DFT results

SnO2 (Pbca) by r2SCAN meta-GGA -> polycrystalline shear modulus in the Voigt-Reuss-Hill approximation 80.06 GPa, E_VRH 209.5 GPa, Poisson's ratio (Voigt–Reuss–Hill average) 0.308, aggregate compressional wave velocity VP 6.629 km/s, vt (polycrystal) 3.490 km/s, elastic Debye temperature θD 498.1 K; vs experiment: SnO2 (P42/mnm): Young's modulus = 263 GPa (298 K), Poisson's ratio = 0.291 (polycrystal, 293 K), longitudinal speed of sound = 7.05 km/s, transverse speed of sound = 3.809 km/s (single crystal, Voigt-Reuss-Hill average of ultrasonic elastic constants), Debye temperature = 555 K (single crystal, from elastic constants, from ultrasonic elastic constants); SnO2 (rutile, P42/mnm): shear modulus = 101.67 GPa (298 K, Hill average from single-crystal constants, ultrasonic pulse)
GeCl3 (R-3), under 3 GPa by rev-vdW-DF2 -> photon energy at which the absorption coefficient reaches 10 μm⁻¹ 3.368 eV, reflectivity R(λ = 589 nm) 13.42 %, index of refraction n for 589 nm light 2.156, extinction coefficient κ (λ = 589 nm) 0.000, index of refraction n for 193 nm light 2.408, extinction coefficient κ (λ = 193 nm) 0.736
Ca3FeN3 (Cmcm) by DFT (PBEsol) -> magnetization M 0.32 μB/atom
La2TaNbO8 (C2), (100) in-plane biaxial strain of +0.8% by HSE06 hybrid DFT -> calculated smallest valence-to-conduction band gap at the same k-point 5.636 eV
TaNb2Ni2Al7 (Cm), [010] axis strained uniaxially by +3% by optB86b-vdW -> electronic density of states near the Fermi level (within about 0.4 eV) 0.626 states/eV per atom
In5PSb4 (I-4), at 3 GPa by HSE06 hybrid DFT -> calculated smallest valence-to-conduction band gap at the same k-point 0.801 eV
Ba2ScTaO6 (P4/mmm), [001] axis strained uniaxially by -1% by DFT-LDA -> strain energy 1.293 meV/atom, axial stress under uniaxial loading (tensile positive) -2.798 GPa
Ca2PdRh3Ge2P2 (C2) by HSE06 hybrid DFT -> calculated band gap 0.00 eV
Ag9InSn2 (P-6m2), (0001) in-plane biaxial strain of +1.5% by DFT (PBEsol) -> electronic density of states near the Fermi level (within about 0.4 eV) 0.302 states/eV per atom, average in-plane normal stress (+ tensile, − compressive) 2.041 GPa
TaGeNi12Ga2 (I4/mmm) by DFT (PBEsol) -> atomic volume 11.2 Å³/atom
Ti2Ag2CoCuAl2 (P-4m2) by DFT-LDA (remark: doubtful) -> maximum local spin moment 0.000 μ_B
Ti3W5 (Im-3m) by TM -> electronic density of states near the Fermi level (within about 0.2 eV) 1.312 states/eV per atom
Mo2Ru (I4/mmm) by PET-OMAD-S (machine-learned potential) -> formation enthalpy 0.22 eV/atom
BiTeSe3 (P21/m) by HSE06 hybrid DFT (remark: doubtful: it includes the strain energy of another functional's geometry) -> formation enthalpy -0.06 eV/atom
RbSeO2F (P21/m), (001) in-plane biaxial strain of -1.6% by HSE06 hybrid DFT (remark: doubtful) -> effective mass of electrons 1.07 m0
Pb3Se4 (Pbam) by MACE-MPA-0 (machine-learned potential) -> formation enthalpy -0.34 eV/atom
Mo2W2S7Te (P3m1), [11-20] axis strained uniaxially by -0.8% by r2SCAN+D3(BJ) -> reciprocal of the direction-averaged inverse hole effective mass 1.202 m0, strain energy 0.883 meV/atom, axial stress under uniaxial loading (tensile positive) -1.801 GPa
Sr2AuGa (Amm2) by r2SCAN+SOC -> electronic density of states near the Fermi level (within about 0.2 eV) 0.761 states/eV per atom, Fermi-surface average of vF 3.790 10⁵ m/s
CrB-type MnB by r2SCAN meta-GGA -> magnetization M 1.01 μB/atom; vs experiment: saturation moment per atom = 0.77 μB (10 K, vibrating-sample magnetometry)
PtPd2Sn (P4/mmm) by r2SCAN meta-GGA -> mass density 13.53 g cm⁻³, average nearest-neighbor distance 2.826 Å, lattice constant a 3.997 Å, c 4.048 Å, mean distance between the tin site and the 12 closest atoms 2.838 Å
C6H2Br2N2O (P212121) by DFT-LDA -> effective mass of electrons 4.44 m0
CoPtCu5 (R3m), (0001) in-plane biaxial strain of -1.2% by r2SCAN meta-GGA -> magnetization M 0.26 μB/atom
Ba2Bi2O7 (Imma) by DFT (PBEsol) -> atomic volume 16.3 Å³/atom
SrTaO3 (I4/mcm), [110] axis strained uniaxially by +1% by SevenNet-l3i5 (machine-learned potential) -> atomic volume 13.4 Å³/atom
PbSnSe3 (P4/mbm) by MACE-MPA-0 (machine-learned potential) -> formation enthalpy -0.24 eV/atom
La2Rh4FeSb3 (P-4m2) by DFT (PBEsol) -> atomic volume 20.2 Å³/atom
YO3 (Cmcm) by DFT (PBEsol) -> atomic volume 11.2 Å³/atom
HAlSO5 (C2/c) by HSE06 hybrid DFT -> formation enthalpy -1.99 eV/atom
Pt5PdS12 (C2/m), [100] axis strained uniaxially by +1.6% by rev-vdW-DF2 -> reciprocal of the direction-averaged inverse hole effective mass 1.380 m0, strain energy 2.129 meV/atom, axial stress under uniaxial loading (tensile positive) 2.247 GPa
Zn2SnSiO6 (R3) by SevenNet-0 (machine-learned potential) -> bulk elastic modulus 200 GPa
Ca3SiO (Imma) by MACE-MPA-0 (machine-learned potential) -> atomic volume 21.5 Å³/atom; vs experiment: Ca3SiO (Pnma): volume = 20.98 Å³/atom (diffraction)
NiCo6Al (P4/mmm) by MACE-MPA-0 (machine-learned potential) -> atomic volume 11.2 Å³/atom